Nb3In (Pm-3n) by HSE06 → volume 18.4 Å^3/atom; vs observed: volume 18.64 Å³/atom (diffraction)
ZnAl<sub>2</sub>GeO<sub>6</sub> (P-3m1, #164) by MACE-MPA-0+D3(BJ) (machine-learned potential) → volume 10.4 Å^3/atom
tin(IV) oxide (I-42d, #122) by rev-vdW-DF2 → volume 21.7 Å^3/atom; vs observed: SnO2 (P42/mnm): volume 11.92 Å³/atom (diffraction)
Nb3W4Mo (I4/mmm), at 5 GPa by PBEsol → volume 15.9 Å^3/atom
Ca<sub>2</sub>CoCuO<sub>4</sub> (Cmmm, #65) by PBEsol → volume 11.7 Å^3/atom
Mg<sub>2</sub>TiSiN<sub>4</sub> (Pmn2<sub>1</sub>, #31) by PBEsol → volume 11.5 Å^3/atom
MgCd<sub>2</sub>Y<sub>3</sub>Au<sub>2</sub>Ag (Amm2, #38), Amm2 ordered phase, 33% dissimilar pairs by PET-MAD-S 1.6 (machine-learned potential) → volume 22.7 Å^3/atom
In<sub>5</sub>N<sub>3</sub>Sb<sub>2</sub> (R3m, #160) by MACE-MPA-0 (machine-learned potential) → volume 21.8 Å^3/atom
delafossite LaCuO2 (R-3m), +1.5% biaxial strain in the (11-20) plane by PBEsol → volume 18.0 Å^3/atom; vs observed: unstrained LaCuO2 (R-3m): volume 18.10 Å³/atom (diffraction)
Fe<sub>6</sub>Co<sub>2</sub>MnNi (I4mm, #107), I4mm ordered phase, 71% dissimilar pairs by r²SCAN (remark: doubtful: the cell isn't fully relaxed) → volume 11.5 Å^3/atom
rock-salt yttrium(III) nitride (Fm-3m, #225), (111) in-plane biaxial strain of -1.5% by HSE06 → volume 14.2 Å^3/atom; vs observed: unstrained YN (Fm-3m): volume 14.65 Å³/atom (diffraction)
Ga<sub>5</sub>Al<sub>3</sub>PSb<sub>7</sub> (Pmm2, #25) by r²SCAN → volume 27.9 Å^3/atom
Y<sub>2</sub>Pt<sub>4</sub>ZnPb<sub>3</sub> (P-4m2, #115) by r²SCAN → volume 21.7 Å^3/atom
PbSnZnSe<sub>3</sub> (I4mm, #107) by BEEF-vdW → volume 27.6 Å^3/atom
BiAsS3 (R3m) by r²SCAN+D4 → volume 23.2 Å^3/atom
LaHfNO<sub>2</sub> (Pmma, #51) by PBEsol → volume 13.8 Å^3/atom
HfSTe (Aem2) by r²SCAN+rVV10 → volume 27.1 Å^3/atom
Bi2WO6 (C2/m), -4.5% uniaxial strain along [010] by PBEsol → volume 13.6 Å^3/atom; vs observed: unstrained Bi2WO6 (C2/m): volume 14.40 Å³/atom (diffraction)
La2Mo4O15 (P21/c), +0.5% biaxial strain in the (001) plane by PBEsol → volume 14.6 Å^3/atom
bismuth nickel oxide (R3c, #161) by PBEsol → volume 11.1 Å^3/atom
SnSSe (R3m, #160) by rVV10 → volume 24.5 Å^3/atom
La3Ga4Sn2 (C2/m) by PBEsol → volume 24.8 Å^3/atom
Mg<sub>2</sub>ScAs<sub>2</sub> (P-3m1, #164), (10-10) in-plane biaxial strain of -2% by rVV10 → volume 20.9 Å^3/atom
TiNbW2C3 (Cm) by mBEEF → volume 11.4 Å^3/atom
TiWN (P4/nmm, #129) by rMS-RPBEl → volume 12.0 Å^3/atom
rock-salt indium mononitride by LDA → volume 12.3 Å^3/atom; vs observed: InN (P63mc): volume 15.39 Å³/atom (diffraction)
ordered FeTe0.5Se0.5S (Pm, monoclinic), under 4 GPa by PBEsol → volume 15.4 Å^3/atom
ordered ZnS<sub>0.5</sub>Te<sub>0.5</sub> (I-42d, #122) by PBEsol → volume 23.1 Å^3/atom
iron diboride (P6/mmm, #191) by PBEsol → volume 7.1 Å^3/atom; vs observed: volume 8.12 Å³/atom (diffraction)
C6Cl3F3 (C2/c) by r²SCAN+D3(BJ) → volume 15.1 Å^3/atom
MnFeGe (Pmmn, #59) by r²SCAN → volume 13.4 Å^3/atom
C<sub>22</sub>H<sub>12</sub>N<sub>2</sub>O<sub>2</sub>S (P-1, #2), at p = 2 GPa by HSE06+D3(BJ) → volume 8.9 Å^3/atom; vs observed: C22H12N2O2S (P-1) at ambient pressure: volume 10.21 Å³/atom (173 K, diffraction)